Crystal & Space group & System & Functional & Remark & Result & measured \\
\hline
trigonal Ti3Ta3C4Si2 & #156 & +1.5% (10-10) biaxial strain & GGA-PBEsol & - & c-axis length 17.95 Å; mass per unit volume 8.809 g/cc; avg. NN distance r_NN 2.230 Å; distance from tantalum to the closest atom in its first coordination shell 2.150 Å; distance from Ta to its farthest first-shell neighbor 2.232 Å; ε_⊥ (normal to the (10-10) plane) -1.276 % & - \\
rhombohedral SnSi4C3Ge2 & #160 & - & rev-vdW-DF2 & - & average volume per atom 15.0 Å3/atom & - \\
tetragonal SrNi2As2 & #139 & +3% (001) biaxial strain & LDA & - & electronic density of states near the Fermi level (within about 0.2 eV) 0.549 states/eV per atom & - \\
tetragonal SrMgSe2 & #123 & - & PBE0@PBE & - & calculated band gap E_g 2.38 eV & - \\
Ba3Zr2SnO9 & P-3m1 & - & GGA-PBE & - & mass per unit volume 6.362 g/cc; avg. NN distance r_NN 2.276 Å; cell length a 5.953 Å; c-axis length 7.291 Å; average of the 6 shortest interatomic distances from the Sn site 2.097 Å & - \\
trigonal NbW3S7Se & #156 & [1-100] axis strained uniaxially by -1% & GGA-PBE & - & calculated band gap E_g 0.00 eV & - \\
rock-salt titanium nitride & - & [001] axis strained uniaxially by +2% & rSCAN & - & average volume per atom 9.6 Å3/atom & unstrained TiN (Fm-3m): volume = 9.49 Å³/atom (diffraction) \\
monoclinic Sn6PbSi3 & #8 & - & revPBE & doubtful & electronic density of states near the Fermi level (within about 0.2 eV) 0.033 states/eV per atom & - \\
LiAlSn2P4 & I-4 & - & r²SCAN & doubtful: it includes the strain energy of another functional's geometry & enthalpy of formation -0.36 eV atom⁻¹ & - \\
rutile ruthenium(IV) oxide & - & - & AM05 & doubtful: it includes the strain energy of another functional's geometry & enthalpy of formation -1.01 eV atom⁻¹ & formation enthalpy = -72.8 kcal/mol (298 K) \\
tetragonal HgSnSeTe & #123 & - & GGA-PBEsol & - & average volume per atom 26.7 Å3/atom & - \\
HfNi4Ge2 & P42/mnm & - & GGA-PBE & - & largest local magnetic moment (spin contribution) 0.000 Bohr magnetons & - \\